Calculated properties

| formula | symmetry | case | theory | remark | result | experimental value |
|---|---|---|---|---|---|---|
| alpha-Al2O3 | R-3c | - | DFT (PBE) | - | cell volume per atom 8.8 Å^3/atom | volume 8.50 Å³/atom (diffraction) |
| orthorhombic scandium tantalate (ScTaO₄) | Cmc2₁ | P = 5 GPa | r2SCAN meta-GGA | - | cell volume per atom 12.2 Å^3/atom | - |
| Na2MgPb | P63/mmc | - | DFT (PBEsol) | - | a-axis lattice constant 5.091 angstrom; lattice parameter c 10.09 angstrom; density 4.070 g/cm^3; mean distance to the closest neighbouring atom 3.132 angstrom | a = 5.11 Å (single crystal, 293 K, single-crystal X-ray diffraction) |
| orthorhombic MnPtCo₂Ni₄ intermetallic | Pmm2 | - | r2SCAN meta-GGA | - | calculated band gap E_g 0.00 eV | - |
| tetragonal In₂TeSe | P4/mmm | - | r2SCAN meta-GGA | doubtful | density of states within about 0.2 eV of the Fermi energy 0.476 states/eV per atom; average Fermi velocity 6.842 10⁵ m/s | - |
| trigonal hafnium zirconium sulfide (HfZr₂S₆) | P-3m1 | - | DFT (PBE) | doubtful: it includes the strain energy of another functional's geometry | enthalpy of formation -1.28 eV per atom | - |
| hexagonal gallium arsenide (GaAs) | P6₃/mmc | fixed AlAs cell | DFT (PBEsol) | - | lowest optical phonon frequency at Γ (imaginary shown as negative) 101.1 cm⁻¹ | - |
| monoclinic Mg₄PdZn intermetallic | C2/m | ε = +1% along [010], all other strain components zero | SevenNet-l3i5 (machine-learned potential) | doubtful: it relaxed to a cell whose proportions differ from the given one's by over 8% | elastic strain energy 0.425 meV atom⁻¹; uniaxial normal stress (compression negative) 0.717 GPa | - |
| Ti2TaVSi4 | Pmmm | - | PET-OMat-S (machine-learned potential) | - | cell volume per atom 14.6 Å^3/atom | - |
| cubic thallium arsenide (TlAs) | Pm-3m | - | DFT (PBEsol) | - | density of states within about 0.2 eV of the Fermi energy 0.598 states/eV per atom | - |
| rhombohedral Cd₂Zn₃SeTe₄ | R3m | uniaxially strained by -0.8% along [1-100] | DFT (PBEsol) | - | cell volume per atom 29.1 Å^3/atom | - |
| AuCrC2O6 | R-3 | - | DFT-LDA | - | density 6.013 g/cm^3; mean distance to the closest neighbouring atom 1.467 angstrom; a-axis lattice constant 4.691 angstrom; lattice parameter c 16.04 angstrom; average of the 6 shortest interatomic distances from the Cr site 1.949 angstrom | - |
| Sc2Se2Te | I-4m2 | - | RPBE | - | lowest optical phonon frequency at Γ (imaginary shown as negative) 43.57 cm⁻¹ | - |
| monoclinic gold indium gallium oxide (Au₂InGaO₄) | C2/m | uniaxially strained by -3% along [001] | DFT (PBEsol) | - | cell volume per atom 13.1 Å^3/atom | - |
| cubic diamond (carbon) | - | +1% (001) biaxial strain, out-of-plane dimension fixed | DFT (PBE) | - | lowest optical phonon frequency at Γ (imaginary shown as negative) 1263 cm⁻¹; average electronic part of the relative permittivity 5.891; polarization-averaged long-wavelength refractive index 2.427; n_e − n_o -0.023 | unstrained C (Fd-3m): electronic permittivity 5.7; unstrained C (diamond, Fd-3m): refractive index 2.417 (average index); unstrained C (graphite, P63/mmc): size of the birefringence 0.5 (single crystal) |
| orthorhombic FePtNi₂ intermetallic | Pmma | biaxial ε_∥ = +1.5%, (100) plane | DFT (PBEsol) | - | a-axis lattice constant 5.182 angstrom; length of lattice vector b 3.596 angstrom; lattice parameter c 5.238 angstrom; density 12.53 g/cm^3; mean distance to the closest neighbouring atom 2.490 angstrom; minimum first-shell distance around Pt 2.591 angstrom | - |
| hexagonal Mn₂AsP₂ | P6₃/mmc | biaxial ε_∥ = +0.75%, (11-20) plane | optB88-vdW | - | density of states within about 0.2 eV of the Fermi energy 0.720 states/eV per atom | - |
| orthorhombic potassium scandium titanium oxide (KScTi₂O₆) | Pmm2 | - | DFT (PBEsol) | - | cell volume per atom 12.3 Å^3/atom | - |
| monoclinic silver titanium chromium oxide (Ag₂Ti₈CrO₁₉) | C2/m | - | PBE+U | - | largest on-site spin moment 2.650 μB | - |
| IrMoO5 | Amm2 | -2.4% biaxial strain in the (001) plane | DFT-LDA | - | cell volume per atom 12.2 Å^3/atom | - |
| Pt3TeS2Se3 | - | sheet, +2% biaxial strain in its plane | MACE-MPA-0 (machine-learned potential) | - | elastic strain energy 8.052 meV atom⁻¹; average in-plane stress (tensile positive) 1.593 N/m | - |
| Sr2InNbO6 | P4/mmm | - | DFT (PBEsol) | - | enthalpy of formation -2.60 eV per atom | - |
| trigonal cesium thallium hafnium fluoride (CsTlHfF₆) | P3m1 | - | DFT (PBE) | - | calculated direct gap E_g,dir 5.999 eV | - |
| In2GaPAs2 | Cm | - | MACE-MPA-0 (machine-learned potential) | - | lowest optical phonon frequency at Γ (imaginary shown as negative) 47.65 cm⁻¹ | - |